Simulation summary

Compound & Space group & Case & experiment & Functional & Remark & Result \\
\hline
K$_{2}$ZrMoS$_{6}$ & P4/mmm, #123 & 6 GPa & - & DFT-PBEsol & - & volume 21.5 Å³/atom \\
MoCrO6 & Amm2 & - & - & rev-vdW-DF2 & - & volume 14.0 Å³/atom \\
gallium monoselenide & - & freestanding sheet, same cell size and shape as GaS & - & DFT-PBEsol & doubtful & electron affinity 3.64 eV \\
HfZrAs$_{4}$ & Pmn2$_{1}$, #31 & - & - & DFT (LDA) & - & lattice constant a 3.639 Å; lattice constant b 6.714 Å; lattice constant c 8.901 Å; density 8.697 g/cm³; mean distance to the nearest neighbour 2.683 Å; shortest distance from Zr to its first shell of neighbours 2.724 Å \\
Ga5AlSb6 & P3m1 & - & - & PET-OMat-S (machine-learned potential) & - & volume 30.1 Å³/atom \\
CuAu-ordered InGaSb$_{2}$ & - & -2% [110] uniaxial strain & - & PET-OMat-S (machine-learned potential) & - & energy relative to the unstrained cell 1.484 meV/atom; uniaxial stress, positive in tension -0.716 GPa \\
tungsten(IV) telluride & - & freestanding sheet, +0.5% in-plane biaxial strain & - & DFT-PBEsol & - & ionization potential 4.78 eV \\
Ge3Si3N8 & Pm & +1.5% biaxial strain in the (100) plane & - & DFT-PBEsol & - & longest distance from Ge to its first shell of neighbours 1.880 Å; strain normal to the (100) plane -1.191 % \\
La$_{2}$CaMoO$_{6}$ & R-3, #148 & - & - & DFT-PBE & - & density of states within about 0.2 eV of the Fermi level 0.508 states/eV per atom; spin polarisation near the Fermi level 100 %; largest spin moment on one atom 1.522 μB \\
NiMn2Zn & P4/mmm & - & - & DFT (r2SCAN) & - & density of states within about 0.2 eV of the Fermi level 0.411 states/eV per atom; mean Fermi velocity 4.888 10⁵ m/s; spin polarisation near the Fermi level -16.05 %; largest spin moment on one atom 3.780 μB \\
Zn2SeTe & P3m1 & +3% biaxial strain in the (0001) plane, other dimensions held & - & PBEsol+D3 & - & energy relative to the unstrained cell 17.49 meV/atom; mean in-plane stress, positive in tension 3.375 GPa \\
W$_{3}$Ta$_{5}$ & Cmm2, #35 & - & - & DFT (r2SCAN) & - & density 17.59 g/cm³; mean distance to the nearest neighbour 2.759 Å; lattice constant a 3.236 Å; lattice constant b 4.645 Å; lattice constant c 18.29 Å; mean distance from the Ta site to its 8 nearest neighbours 2.832 Å \\
AgCd & Pm-3m & - & volume 18.46 Å³/atom (diffraction) & PBE+D3(BJ) & - & volume 18.3 Å³/atom \\
MnP-type nickel monosilicide & - & -0.5% [010] uniaxial strain & - & DFT-PBEsol & - & longest distance from Ni to its first shell of neighbours 2.668 Å; mean transverse strain 0.217 % \\
stishovite (SiO2) & P42/mnm & - & formation enthalpy -874.4 kJ/mol (stishovite, 298 K) & DFT-PBE & - & formation energy -2.59 eV/atom \\
ScZrCo$_{2}$In & Cmmm, #65 & - & - & DFT (LDA) & - & formation energy -0.42 eV/atom \\